Task: estimate the r2SCAN result for Pb2MgSnTe4 (space group R3m).
Answer: volume 32 Å³/atom

Q: What does r2SCAN give for Li2CaMgBr4Cl2 (space group P1, #1) (uniaxially strained by +1% along [010])?
A: The volume is 25 Å³/atom.

Q: What does r2SCAN give for Sr2HfSe4 (space group I4/mmm, #139)?
A: The volume is 29 Å³/atom.

Q: What does HSE06 give for Cd3Al3Sb3SO2 (space group Cm)?
A: The volume is 24 Å³/atom.

Task: estimate the r2SCAN result for A15 Cr3Pt (space group Pm-3n) (at 4.5 GPa).
Answer: volume 12 Å³/atom
When Cr3Pt (Pm-3n) at ambient pressure is measured, the volume is 13.08 Å³/atom (diffraction).

Q: What does PBEsol give for Na2ClBr (space group P-4m2)?
A: The volume is 32 Å³/atom.

Task: estimate the rMS-RPBEl result for GeSi5C5Sn (space group P3m1, #156) (at 20 GPa).
Answer: volume 12 Å³/atom

Q: What does r2SCAN give for KZnSH (space group R-3m, #166)?
A: The volume is 20 Å³/atom.

Task: estimate the LDA result for magnesium acetylide (space group P4_2/mnm, #136) (under biaxial strain of +1% in the (001) plane).
Answer: volume 12 Å³/atom

Q: What does LDA give for LaGaAl3 (space group I4mm, #107)?
A: The volume is 20 Å³/atom.

Task: estimate the GAM result for YRh2NiB (space group P4/mmm, #123).
Answer: volume 14 Å³/atom

Task: estimate the r2SCAN result for ScSi (space group Pnma).
Answer: volume 18 Å³/atom

Q: What does HSE06 give for SrCaRh4Sn4 (space group Cmmm, #65)?
A: The volume is 22 Å³/atom.

Task: estimate the BEEF-vdW result for BaHfV2O8 (space group P-3m1, #164).
Answer: volume 17 Å³/atom

Q: What does MACE-MPA-0 (machine-learned potential) give for RuNi2Cu (space group P-6m2, #187) (uniaxially strained by -2.25% along [1-100])?
A: The volume is 12 Å³/atom.

Q: What does PET-OMAD-S (machine-learned potential) give for SnSi7 (space group Pmm2, #25)?
A: The volume is 22 Å³/atom.

Task: estimate the HSEsol result for iron monophosphide (space group I4_1md, #109) (remark: doubtful).
Answer: volume 12 Å³/atom
In the lab, FeP (Pna21) shows a volume of 11.65 Å³/atom (diffraction).

Task: estimate the r2SCAN result for NaScOsH6 (space group F-43m, #216) (at 8 GPa).
Answer: volume 8 Å³/atom

Task: estimate the vdW-DF3-opt1 result for Sr4ZnAu (space group P4/mmm, #123).
Answer: volume 36 Å³/atom

Q: What does HSE06 give for SnGe6Si (space group P3m1, #156)?
A: The volume is 24 Å³/atom.

Q: What does HSE06 give for MnFeNiGa (space group F-43m, #216) (at 2.5 GPa) (remark: doubtful)?
A: The volume is 13 Å³/atom.

Q: What does rMS-RPBEl give for Sr3Al2MoO9 (space group P-3m1, #164)?
A: The volume is 12 Å³/atom.

Task: estimate the r²SCAN+rVV10+SOC result for AuCd2AlS4 (space group I-42m, #121).
Answer: volume 23 Å³/atom

Q: What does PET-OMAD-S+D3(BJ) (machine-learned potential) give for AlGaN2 (space group R3m, #160) (under biaxial strain of +0.8% in the (0001) plane)?
A: The volume is 11 Å³/atom.